- InAlN2 (space group P3m1): DFT (PBE) (remark: doubtful: it includes the strain energy of another functional's geometry) ΔE_f -0.5 eV atom⁻¹
- Cs2PdCuF6 (space group Fm-3m, No. 225): PET-MAD-S 1.6 (machine-learned potential) (remark: without LO-TO splitting) highest optical phonon frequency at Γ 353 cm^-1
- GaBNP (space group P-6m2): PBE+D3(BJ) ΔE_f -0.1 eV atom⁻¹
- h-boron nitride, biaxially strained by +2% in the (0001) plane, cell otherwise fixed: HSE06@PBE calculated direct band gap 4.659 eV; vs experiment: BN (hexagonal (layered), P63/mmc): smallest direct gap = 6.42 eV (film, 300 K, photocurrent excitation spectroscopy)